Simulation summary

Formula; Space group; System; Functional; Bulk modulus [GPa]; measured
aluminum nitride; #225; -; WC; 259; bulk modulus = 295 GPa (powder, diamond anvil cell equation of state)
GaAlSb2; R3m; -; PBE; 47; -
TlZnAg6; #123; -; PET-OMAD-S (machine-learned potential); 92; -
ReSSe; #187; -; optB88-vdW; 39; -
Pb2CoLi6; #189; -; PET-OMat-S (machine-learned potential); 33; -
gold; -; -; PBEsol; 174; bulk modulus = 173 GPa (fcc, 293 K, adiabatic, from elastic moduli)
Zn3SeTe2; #156; -; PBE; 47; -
SnPbS2; #166; -; PBEsol; 60; -
GaIn2PSb2; #156; -; LDA; 55; -
CsCl-type AlSc; -; -; SevenNet-0 (machine-learned potential); 87; -
SrAgN; #131; -; PET-MAD-S 1.6 (machine-learned potential); 74; -
WSSe; #160; -; LDA; 66; -
PtSi; Pm-3m; on the lattice of CoSi; PBEsol; 740; -
Cu3Co7; #156; -; PET-OMat-S (machine-learned potential); 171; -
Sc5YN6; P4/mmm; -; PET-OMat-S+D3(BJ) (machine-learned potential); 192; -
rhodium; -; -; r2SCAN; 283; bulk modulus = 276 GPa (fcc, 298 K, annealed)
AlAgLi2; #225; -; PBE; 44; -
lithium bismuthate; #167; -; MACE-MPA-0 (machine-learned potential); 105; -
ScCdRbN2; #115; -; LDA; 56; -
InAgK2Cl6; #225; -; PBE; 27; -
fluorite-type CoSi2; Fm-3m; -; GFN1-xTB (tight binding); 174; CoSi2 (Fm-3m): bulk modulus = 158 GPa (298 K, 660 Å film on Si(100), from fitted C11 and C12, Brillouin scattering)
antifluorite Na2S; Fm-3m; -; PET-OMat-S+D3(BJ) (machine-learned potential); 34; bulk modulus = 49.4 GPa (antifluorite, isothermal, literature value used as model input)
silicon; -; at p = 3 GPa; GFN1-xTB (tight binding); 104; Si (diamond structure, Fd-3m) at ambient pressure: bulk modulus = 102 GPa (single crystal)
cesium silver iron chloride; #123; -; SevenNet-0 (machine-learned potential); 23; -